Simulation summary

| Crystal | Symmetry | Case | Theory | Remark | Result | expt. |
|---|---|---|---|---|---|---|
| Mg3CdZn2O6 | Cm | +1% biaxial strain in the (001) plane | PBE0@PBE | - | calculated minimum vertical band gap 3.632 eV | - |
| Hf2NbTi5Si8 | Pmm2, #25 | ε_biax = +2.4% in the (010) plane | r2SCAN meta-GGA | - | lattice constant a 3.720 Å; length of lattice vector b 7.290 Å; lattice constant c 9.422 Å; density 5.940 g/cm3; mean nearest-neighbor separation 2.596 Å; minimum distance from Nb to its nearest neighbors 2.653 Å | - |
| HfSn3O8 | Pmm2, #25 | - | vdW-DF-cx | doubtful | reciprocal of the direction-averaged inverse hole effective mass 2.266 mₑ | - |
| K2Te | Fm-3m, #225 | - | SCAN | - | calculated minimum vertical band gap 2.614 eV | - |
| CdHg2Zn2Te5 | Imm2 | +0.75% uniaxial strain along [100] | DFT (PBEsol) | - | min. optical phonon freq. at Γ (imag. as negative) 18.62 cm-1 | - |
| Cs2V5O13 | I4mm | - | PBE+U | - | formation energy per atom -2.4 eV per atom | - |
| GeTe | - | two-dimensional crystal, under an in-plane biaxial strain of -3% | PET-MAD-S 1.6 (machine-learned potential) | doubtful: it relaxed to a cell whose proportions differ from the given one's by over 8% | strain energy Es 12.01 meV atom⁻¹; mean in-plane stress (σxx + σyy)/2 (negative in compression) -1.410 N/m | - |
| Ba3ZrHf2O9 | P4/mmm, #123 | - | DFT (PBEsol) | - | V/N 14 Å³ per atom | - |
| FeCoPt | C2/m, #12 | ε_biax = +1% in the (100) plane | DFT-LDA | - | electronic DOS in a window of about ±0.2 eV centered on the Fermi energy 1.071 states/eV per atom; spin polarization near EF -42.78 %; highest spin moment of any atom 2.679 μB; strain energy Es 2.776 meV atom⁻¹; ⟨σ∥⟩ (tension positive) 4.160 GPa | - |
| KCuZrS3 | Cmcm, #63 | - | HSEsol | - | calculated minimum vertical band gap 1.482 eV | band gap 1.4 eV (powder, diffuse reflectance) |
| ordered Hf0.5Zr0.5S2 | P-4m2, #115 | in the HfTiS4 lattice | DFT (PBEsol) | - | mean nearest-neighbor separation 2.490 Å; ⟨dNN⟩ (Zr site, 4-fold coordination) 2.495 Å | - |
| NiAu2Cu | C2/m | at 3 GPa | r2SCAN meta-GGA | - | calculated bandgap energy 0.0 eV | - |
| Li2BiNbO6 | R-3 | - | PW91 | - | reciprocal of the direction-averaged inverse hole effective mass 2.085 mₑ | - |
| SbNbTe4 | Cmmm, #65 | - | DFT-LDA | - | V/N 32 Å³ per atom | - |
| ScNbO4 | P-4m2, #115 | under 12 GPa | HSE06 hybrid DFT | - | calculated minimum vertical band gap 3.732 eV | ScNbO4 (monoclinic wolframite-type, P2/c) at ambient pressure: band gap 4.8 eV (powder, UV-vis diffuse reflectance) |
| ordered Hf0.5Zr0.5VS4 | P2/m, #10 | shear strain of +4.5% between the [010] and [100] directions | PBE+D3(BJ) | - | net spin moment 0.2 μB per atom | - |